ordered Sn₀.₂₅Si₀.₇₅O₂ [C2] by MACE-MPA-0+D3(BJ) (machine-learned potential) -> volume 15.1 Å³ per atom
Cd5S4Se [I4/mmm] by DFT-LDA -> volume 19.7 Å³ per atom
Pd₂PtCoSi₄ [Pm], -1% [010] uniaxial strain by GGA-PBEsol -> volume 13.8 Å³ per atom
Zn₂CdS₂Se [I-4m2], +1% [100] uniaxial strain by CHGNet 0.3.0 (machine-learned potential) -> volume 23.4 Å³ per atom
ZrTaC2 [P4/mmm] by PW91 -> volume 12.1 Å³ per atom
β-H₂NiO₂, external pressure of 2 GPa by LDA+U -> volume 6.9 Å³ per atom; vs experimental value: H2NiO2 (P-3m1) at ambient pressure: volume 7.80 Å³/atom (293 K, diffraction)
Cd₆S₃Se₂Te [P3m1] by MACE-MPA-0 (machine-learned potential) -> volume 29.2 Å³ per atom
rock-salt VN [Fm-3m] by GFN1-xTB (tight binding) -> volume 8.3 Å³ per atom; vs experimental value: volume 8.79 Å³/atom (diffraction)
ordered YIn₀.₅Ga₀.₅O₃ [R3], external pressure of 8 GPa by r²SCAN -> volume 12.3 Å³ per atom
ordered Sn₀.₅Si₀.₅C [P-4m2], +0.5% biaxial strain parallel to (100) by DFT-LDA -> volume 12.7 Å³ per atom
Ti₂BiLuO₆ [P4/mmm], external pressure of 4 GPa by r²SCAN -> volume 11.6 Å³ per atom
ordered Sn₀.₂₅Ge₀.₇₅ [P3m1], +1% [0001] uniaxial strain by GFN1-xTB (tight binding) -> volume 26.3 Å³ per atom